Computed values

formula, symmetry, system, experiment, theory, result
monoclinic intermetallic Fe2Ni3, "C2/m, no. 12", -, -, EAM (force field), volume per atom 11 A^3/atom
monoclinic yttrium indium gallium nitride (YIn2GaN4), "Cm, no. 8", "(010) slab, film 5.4 angstroms in thickness", -, GGA-PBE, surface energy σ 1.2 J m⁻²
rhombohedral ordered Ga0.75Al0.25Sb, "R3m, no. 160", "Sn_{Ga} (site 1 of 3), 1 of 12 replaced", -, r²SCAN, cell length a 4.388 Å; lattice parameter c 42.75 Å; mean distance between the dopant and its 4 nearest neighbours 2.836 Å; relative change in mean atomic volume 2.329 %
intermetallic LiRuGa2, -, "(110) surface slab, thickness ~11 Å, Ge replacing the outermost Ga atoms", -, GGA-PBEsol, E_vac − EF 4.3 eV
trigonal cobalt nickel silicide (CoNi2Si6), "P-3m1, no. 164", "(10-10) slab, film 13.0 angstroms in thickness", -, GGA-PBEsol, surface energy σ 1.8 J m⁻²
TaFe, Pm-3m, -, -, GGA-PBE, magnetic moment 0.5 μB/atom
β-Sn3N4(0001), -, film 6.9 angstroms in thickness, Sn3N4 (Fd-3m): ionisation energy 5.9 eV (film), GGA-PBEsol, valence band maximum below the vacuum level 5.3 eV
KCoMnAs2, I-4m2, "(100) surface, 5.7 Å film", -, GGA-PBEsol, magnetic moment 0.7 μB/atom